Computed values

LaFe<sub>4</sub>P<sub>2</sub> in P4<sub>2</sub>/mnm by r²SCAN → maximum local moment m<sub>max</sub> 2.78 μ_B, volume magnetization μ<sub>0M</sub> 1.18 T, spin polarization ratio at the Fermi energy (absolute value) 65 %, lowest energy among non-FM spin configurations, referenced to FM 36 meV per magnetic atom
famatinite InGa<sub>3</sub>As<sub>4</sub> by r2SCAN+rVV10 → formation energy from the elements -0.41 eV/atom
La6Nd4Ir23 in C2/m by r²SCAN → bulk elastic modulus 191 GPa
Na<sub>2</sub>HgSe<sub>2</sub> in C2/m by r2SCAN+rVV10 → formation energy from the elements -0.87 eV/atom
hR24-WB3 in R-3m, (10-14) surface by GGA-PBEsol → work function 4.96 eV
HfPd<sub>6</sub>Sn in P4/mmm by r²SCAN → net spin moment 0.00 μB per atom
CaLaScHfO<sub>6</sub> in P2<sub>1</sub> by r²SCAN → bulk elastic modulus 167 GPa
Tl2WO6 in P321 by HSE → theoretical minimum direct energy gap 2.50 eV, theoretical electronic band gap E<sub>g</sub> with SOC included 2.50 eV
MnWN<sub>2</sub> in P6<sub>3</sub>/mmc by r²SCAN → formation energy from the elements -0.63 eV/atom
Ba<sub>8</sub>GeMo<sub>7</sub>O<sub>32</sub> in P2 by r2SCAN+U → bulk elastic modulus 63 GPa
SrZrTiO<sub>5</sub> in C2/c by r²SCAN → formation energy from the elements -3.50 eV/atom
AgSbO<sub>3</sub> in Pmma, gap: HSE06, wavelength: 589, thickness: 500 by r2SCAN with independent particles and HSE06's gap, where absorption reaches 1 per μm (remark: by direct transitions alone, 0.44 eV above the indirect gap) → absorption onset (α = 1 μm⁻¹) 2.01 eV
Zr<sub>3</sub>WRe<sub>5</sub> in Cmcm by r²SCAN → shear modulus 72 GPa, E 197 GPa
BaY<sub>2</sub>Pd<sub>3</sub> in Cmcm by r²SCAN → density 6.90 g/cm³, energy above the lowest-energy combination of other phases 35 meV/atom, cohesive energy E<sub>c</sub> 4.54 eV/atom, N(E<sub>F</sub>) 0.56 per eV per atom
Mn<sub>5</sub>FeCo<sub>6</sub> in Cmmm by r²SCAN → formation energy from the elements -0.14 eV/atom
UCo<sub>3</sub>B<sub>2</sub> in P6/mmm by r²SCAN → average volume per atom 10.7 Å³/atom [expt.: volume 10.89 Å³/atom (diffraction)]
Ge3Si in P3m1 by r2SCAN+rVV10 → net spin moment 0.00 μB per atom
Li2MgZnAs2 in I-42d, interstitial H by r2SCAN, against HSE06's band edges → donor level below the CBM 0.82 eV, acceptor charge transition level referenced to the VBM 0.95 eV, deepest defect level measured from the nearest band edge 0.82 eV, formation energy of interstitial H⁺ with the Fermi level at the valence band maximum 1.06 eV
LaPtP in P-6m2 by r²SCAN → bulk elastic modulus 121 GPa
KBa<sub>2</sub>SrRu<sub>2</sub>O<sub>9</sub> in P6<sub>3</sub>/mmc by r²SCAN → formation energy from the elements -2.06 eV/atom
MgB12C2 in Imma by r2SCAN+rVV10 → shear modulus 227 GPa, E 516 GPa
ZrRuIrGa in Pmmm, (100) face by r²SCAN → γ<sub>surf</sub> 2.15 J m-2
Lu<sub>2</sub>Mg<sub>3</sub>O<sub>6</sub> in Fddd by r²SCAN → average volume per atom 11.8 Å³/atom
GaAlSe3 in R3m by r2SCAN+rVV10 → shear modulus 25 GPa, E 62 GPa